## Cu2CdSiSeS3 (Cm)
an independent-particle absorption spectrum (r2SCAN, shifted to HSE06's gap) results
computed optical absorption edge minus bandgap: 0.08 eV
birefringence Δn at 589 nm: 0.080
n at 589 nm: 2.78

## ZrNbO3N (P21)
HSE06 results
computed band gap: 3.77 eV

## Sr2ZnSbO6 (Fm-3m)
r²SCAN results
maximum on-site magnetic moment: 0.15 Bohr magnetons
μ0M: 0.09 T
abs(P(EF)): 84 %
energy of the lowest non-ferromagnetic order relative to the ferromagnetic state: 29 meV per magnetic atom

## Al3BC (P63cm)
r²SCAN results
theoretical density: 2.86 g/cm³
energy relative to the most stable decomposition products: -77 meV atom⁻¹
crystal binding energy relative to isolated atoms: 5.11 eV/atom

## ordered Na2PdTe0.25S1.75 (Cm)
r2SCAN with spin-orbit coupling results
r²SCAN band gap including spin–orbit coupling: 0.23 eV

## La2Rh2O7 (Fd-3m)
r²SCAN results
G: 75 GPa
E: 199 GPa

## Sc3TiRh4AsTe3 (P-42m)
r²SCAN results
theoretical density: 7.42 g/cm³
energy relative to the most stable decomposition products: 41 meV atom⁻¹
crystal binding energy relative to isolated atoms: 5.12 eV/atom

## MgAl2SiN4 (Pmn21)
r2SCAN+rVV10 results
E_f: -1.55 eV/atom

## RhSn3 (Cmce)
r²SCAN results
r2SCAN resistivity of a square wire of width 8 nm at 300 K: 42.1 μΩ·cm

## chromous fluoride (Pnma)
r2SCAN+U results
maximum on-site magnetic moment: 3.13 Bohr magnetons
μ0M: 1.08 T
energy of the lowest non-ferromagnetic order relative to the ferromagnetic state: 1 meV per magnetic atom
lab value: CrF2 (monoclinic distorted rutile, P21/c): ordered moment = 3.6 μB (for Cr, neutron powder diffraction)

## Hg3S2O6 (P-1)
rev-vdW-DF2 results
E_f: -0.89 eV/atom

## Ti2SiN (P63/mmc), temperature: 300
Boltzmann equation in r2SCAN results
remark: without scattering by electrons; metallic, and in good metals electrons carry most of the heat; the lattice part leaves out scattering by electrons, so may be too high
average lattice thermal conductivity at 300 K from the Boltzmann transport equation with r2SCAN: 22.25 W/mK
κ_lat along the lowest-conductivity axis (T = 300 K, BTE, r²SCAN): 20.79 W/mK
max/min LTC anisotropy at 300 K (DFT-r2SCAN + BTE): 1.21

## TlCoAsO4 (P21)
r2SCAN+U results
atomic volume: 16.2 Å³ per atom

## La3CI6 (P-1)
r²SCAN results
total magnetic moment per atom: 0.00 Bohr magnetons per atom

## KSnSb (R3m)
HSE06 results
total magnetic moment per atom: 0.00 Bohr magnetons per atom

## ordered Sr0.5Ca0.5In2As2(0001) (P-3m1)
r²SCAN results
surface formation energy: 0.87 J/m2

## LiLa3Y3Al3Se14 (P3)
Meep, on r2SCAN+rVV10 with the gap of HSE06 results
flat-lens zone efficiency at λ = 532 nm: 79 %

## YNi2InO7 (Imma)
r2SCAN+U results
E_f: -1.74 eV/atom

## SrSe2 (P63/mmc)
HSE06 results
minimum direct CB1–CB2 splitting near the CBM (HSE06, up to 5 eV): 1.06 eV
limited conduction-band DOS effective mass from HSE06: 0.75 m_0

## YNi4B (P6/mmm), spin-orbit: if heavy
r²SCAN results
ρph(300 K) along the best-conducting direction (r2SCAN, SOC-corrected where applicable): 10.33 μΩ·cm
resistivity anisotropy ρ_max/ρ_min (r2SCAN, with any spin-orbit correction): 2.86
Ziman resistivity ρe-ph at T = 77 K (r²SCAN plus SOC correction, if any): 2.62 μΩ·cm
(1/ρ)(dρ/dT) of the phonon-limited resistivity at 300 K in r2SCAN with any SOC correction: 0.379 % per K
electron Drude lifetime τD at T = 300 K from r2SCAN, with spin–orbit correction if any: 20.4 fs
Drude plasma energy at the r2SCAN level, with any correction for the spin-orbit interaction: 3.63 eV

## ZnGaPS (P3m1)
r²SCAN results
incompressibility: 82 GPa

## ordered CuSe0.5S0.5 (P4/nmm)
r²SCAN results
minimum plasma energy over polarizations: 2.87 eV
principal plasma energy ratio ħω_p,mid/ħω_p,max: 1
solar absorptance of a flat surface: 41 %
visible light transmittance of a film 200 nm thick: 4 %
−ε′/ε″ (555 nm): 0.00
optical reflectivity at a wavelength of 555 nm: 11 %

## Ag3Sn3Ge2P6 (I-43m)
HSEsol results
E_f: -0.01 eV/atom

## CaGa2Te2S2 (R-3m)
HSE06+D3 results
atomic volume: 26.8 Å³ per atom

## LiFeAl4O8 (F-43m)
r2SCAN+U results
incompressibility: 191 GPa

## ZrNb7 (R-3m)
r²SCAN results
incompressibility: 158 GPa

## TlGdTi2O6(100) (Pmc21)
r²SCAN results
surface formation energy: 0.41 J/m2

## NaMn2FeO6 (C2/m)
r2SCAN+U results
remark: the magnetic order is undecided
total magnetic moment per atom: 0.10 Bohr magnetons per atom

## SrCa2Pt2Zn2P4 (P-3m1)
r²SCAN results
atomic volume: 20.1 Å³ per atom

## L10 CoNi
r²SCAN results
E_f: -0.01 eV/atom

## RbLi2ErCl6 (P312)
HSE06, on the structure from r2SCAN+rVV10 results
high-frequency dielectric constant (HSE06): 2.42

## Au4SnS6 (C2/m), temperature: 300
Boltzmann equation in PET-MAD, on a structure that the potential relaxed and DFT didn't results
MLIP-BTE fraction of phonon thermal conductivity arising from intermode tunneling at 300 K: 1.66 %
relative contribution of four-phonon processes to the scattering of heat-carrying modes at 300 K, from the Boltzmann transport equation with a machine-learned potential: 10.1 %
κ-weighted median phonon MFP (MLIP, BTE, 300 K): 47.7 nm
lattice contribution to the a-axis thermal conductivity at 300 K (MLFF + BTE): 2.93 W/mK
κ_lat along the b axis at 300 K from the phonon Boltzmann equation with a machine-learned potential: 7.27 W/mK
lattice thermal conductivity κL in the c direction at 300 K from the phonon BTE with a machine learning interatomic potential: 4.56 W/mK